Computed values

At the MACE-MPA-0+D3(BJ) (machine-learned potential) level, Ba₂LaRuO₆ (P1̄) (+1% equibiaxial strain in (100), other strain components zero) (remark: not the ground state; without LO-TO splitting) shows a highest zone-center phonon frequency of 702 cm⁻¹.
At the DFT-PBEsol level, SrCuSn3 (I4mm) (remark: without LO-TO splitting) shows a highest zone-center phonon frequency of 195 cm⁻¹.
At the DFT-r2SCAN level, InAl4As4Sb (R3m) shows a mean electron effective mass of 0.11 electron masses.
At the DFT-HSE06 level, Ga₂S₃ (gallium(III) sulfide) (Imm2) ((001) plane strained biaxially by +1%) shows a calculated band gap of 2.62 eV. When unstrained Ga2S3 (monoclinic, Cc) is measured, the band gap is 3.05 eV (single crystal, 300 K, thermoreflectance).
According to MACE-MPA-0 (machine-learned potential), Ag2PbS3 (Cmc21) has a volume of 25.9 Å³ per atom.
At the DFT-HSE06 level, Ba4AsP11 (P1) shows a volume of 25.5 Å³ per atom.
According to DFT-HSE06, D022 tantalum trialuminide ((001) plane strained biaxially by +2%) has a calculated band gap of 0.00 eV. In the lab, unstrained TaAl3 (I4/mmm) shows a band gap of 0 eV (metallic, no gap).
At the BEEF-vdW level, YNiAl₂ (P4/mmm) shows a volume of 18.0 Å³ per atom.
At the DFT-HSE06 level, SiGe (P6₃mc) (remark: without LO-TO splitting) shows a highest zone-center phonon frequency of 423 cm⁻¹. Experiment gives Si0.5Ge0.5 (diamond-type random alloy, Fd-3m) a highest zone-centre phonon of 490 cm⁻¹ (film, 300 K, Raman scattering).
At the DFT-PBEsol level, Sn2Ge3S2Se3 (R3m) (-1.5% uniaxial strain along [0001]) (remark: doubtful: it relaxed to a cell whose proportions differ from the given one's by over 8%) shows a volume of 22.4 Å³ per atom.
According to DFT-PBEsol, Mg₂LaAs₂ (P3̄m1) has a resistivity at 300 K of 41.6 μΩ cm.
According to DFT-PBEsol, Ti₃RuZn₂ (P4/mmm) has a density of states within about 0.4 eV of the Fermi level of 0.619 states/eV per atom.
At the HISS level, NbRh (P4/mmm) (remark: without LO-TO splitting) shows a highest zone-center phonon frequency of 231 cm⁻¹.
According to DFT-PBEsol, FeNiO₃ (R3̄) (remark: doubtful) has a volume of 8.7 Å³ per atom.
At the DFT-r2SCAN level, TiSi₄C₅ (P3m1) shows a formation energy of -0.29 eV per atom.
At the PET-MAD-S 1.6 (machine-learned potential) level, AlLaZnIn₂ (I4̄m2) shows a formation energy of -0.40 eV per atom.